Computed values

Formula; Space group; System; Theory; Remark; Result; observed
MnAu3Cu; #15; -; HSE06; -; "DOS within ~0.2 eV of EF 0.253 states/eV per atom; DOS spin polarization near EF -12.51 %; highest spin magnetic moment among all atomic sites 4.426 Bohr magnetons"; -
YVO3; Pm-3m; -; v2-sregTM; -; "DOS within ~0.2 eV of EF 0.671 states/eV per atom; DOS spin polarization near EF 70.58 %"; -
Heusler TiFe2Ga; -; -; r²SCAN; doubtful: the cells may differ in a second way, such as a distortion that only some of them made, so their differences needn't come from the stated change; DOS within ~0.2 eV of EF 1.156 states/eV per atom; -
Ta2In; #139; -; HSE06; -; "DOS within ~0.2 eV of EF 0.519 states/eV per atom; average band velocity magnitude at EF 5.158 10⁵ m/s; GH 85.23 GPa; aggregate Young's modulus Y (VRH) 216.1 GPa; elastic stiffness c11 234.7 GPa; elastic stiffness c12 159.0 GPa"; -
TiVNbN3; #156; with the lattice vectors of TiVCrN3; PBEsol; doubtful; DOS within ~0.2 eV of EF 0.529 states/eV per atom; -
Sn2Pb3Si3; Amm2; +0.75% biaxial strain in the (001) plane; TM; doubtful: the k-mesh, or the interpolation on it, may be too coarse; DOS within ~0.2 eV of EF 0.144 states/eV per atom; -
BaHgSi; #194; -; PBEsol; -; "DOS within ~0.2 eV of EF 0.307 states/eV per atom; GH 29.62 GPa; aggregate Young's modulus Y (VRH) 73.91 GPa; elastic stiffness c11 103.4 GPa; elastic stiffness c12 31.27 GPa; elastic stiffness c13 30.13 GPa"; -
FeB-type titanium monoboride; -; +4.5% axial strain along [100] at fixed cross-section; r²SCAN; -; "DOS within ~0.2 eV of EF 0.475 states/eV per atom; strain energy 27.31 meV/atom; longitudinal stress in uniaxial tension (+) or compression (−) 17.64 GPa"; -
ordered HgCuS1.5Te0.5; #8; -; LDA; -; DOS within ~0.2 eV of EF 0.544 states/eV per atom; -
HfZr4N5; I4/mmm; +2.4% biaxial strain in the (001) plane; PBEsol; -; "DOS within ~0.2 eV of EF 0.337 states/eV per atom; strain energy 24.16 meV/atom; average in-plane normal stress (+ tensile, − compressive) 13.26 GPa"; -
Re3Fe2Ni2; #44; under 15 GPa; PBEsol; -; "DOS within ~0.2 eV of EF 0.865 states/eV per atom; DOS spin polarization near EF -13.53 %; highest spin magnetic moment among all atomic sites 1.919 Bohr magnetons"; -
Ir3Ni4; #12; -; LDA; -; DOS within ~0.2 eV of EF 1.340 states/eV per atom; -
Mg4CuPdGe2; #187; uniaxially strained by -1% along [1-100]; r²SCAN; -; "DOS within ~0.2 eV of EF 0.321 states/eV per atom; strain energy 0.328 meV/atom; longitudinal stress in uniaxial tension (+) or compression (−) -0.696 GPa"; -
TiPdNi2Ge2; #99; -; HSE06; -; "DOS within ~0.2 eV of EF 0.328 states/eV per atom; DOS spin polarization near EF -3.82 %; GH 50.65 GPa; aggregate Young's modulus Y (VRH) 137.1 GPa; elastic stiffness c11 214.3 GPa; elastic stiffness c12 117.2 GPa"; -
ordered In0.75Ga0.25As0.75P0.25; #123; under biaxial strain of +2.4% in the (001) plane, other dimensions fixed; LDA; -; DOS within ~0.2 eV of EF 0.598 states/eV per atom; -
cubic double perovskite barium ferromolybdate; -; -; rSCAN; -; "DOS within ~0.2 eV of EF 0.184 states/eV per atom; DOS spin polarization near EF -100 %; highest spin magnetic moment among all atomic sites 3.884 Bohr magnetons"; ordered moment = 4.1 μB (for Fe, 10 K, neutron powder diffraction)
YCo; Cmcm; -; rev-vdW-DF2; -; "DOS within ~0.2 eV of EF 1.020 states/eV per atom; average band velocity magnitude at EF 1.658 10⁵ m/s"; -
Nb5Cr; #65; -; r²SCAN; -; DOS within ~0.2 eV of EF 1.206 states/eV per atom; -
Pt4Cu3; R3; -1.5% uniaxial strain along [1-100]; r²SCAN; -; "DOS within ~0.2 eV of EF 0.752 states/eV per atom; strain energy 1.933 meV/atom; longitudinal stress in uniaxial tension (+) or compression (−) -2.985 GPa"; -
Ti4Mo3; Cm; -; SOGGA; -; DOS within ~0.2 eV of EF 1.197 states/eV per atom; -
TaMoCo3Cu; #160; -; r2SCAN+rVV10; -; "DOS within ~0.2 eV of EF 0.910 states/eV per atom; DOS spin polarization near EF -7.40 %; highest spin magnetic moment among all atomic sites 1.886 Bohr magnetons"; -
Fe3Ni5; #123; -; r²SCAN; -; "DOS within ~0.2 eV of EF 0.616 states/eV per atom; DOS spin polarization near EF -57.68 %; highest spin magnetic moment among all atomic sites 2.926 Bohr magnetons"; -
SnSi4CGe4; I-4m2; +4.5% shear strain between [110] and [001]; TM; -; DOS within ~0.2 eV of EF 0.173 states/eV per atom; -
MgHg2Te3; #164; -; r2SCAN+rVV10; -; DOS within ~0.2 eV of EF 0.502 states/eV per atom; -
V3B2; P4/mbm; -1.6% biaxial strain in the (001) plane; HSE06; -; DOS within ~0.2 eV of EF 0.195 states/eV per atom; -
Cr3Si-type triniobium aluminide; -; under 3 GPa; r²SCAN; -; DOS within ~0.2 eV of EF 1.457 states/eV per atom; -
ZrCo2NiSi5; P3m1; -; LDA; -; DOS within ~0.2 eV of EF 0.414 states/eV per atom; -
BeZnPb2As4; #121; -; r²SCAN; -; DOS within ~0.2 eV of EF 0.052 states/eV per atom; -
Co3Ag3Cu; Cm; -; r²SCAN; -; "DOS within ~0.2 eV of EF 0.508 states/eV per atom; DOS spin polarization near EF -50.71 %; highest spin magnetic moment among all atomic sites 2.032 Bohr magnetons"; -
RhAl5; #164; -; r²SCAN; -; DOS within ~0.2 eV of EF 0.439 states/eV per atom; -
Ba2CuP2; Cmc21; +4.5% shear strain between [100] and [001]; optB88-vdW; -; DOS within ~0.2 eV of EF 0.614 states/eV per atom; -
FeNbO3; R-3c; -; LDA; -; "DOS within ~0.2 eV of EF 0.947 states/eV per atom; DOS spin polarization near EF -85.03 %; highest spin magnetic moment among all atomic sites 3.177 Bohr magnetons"; -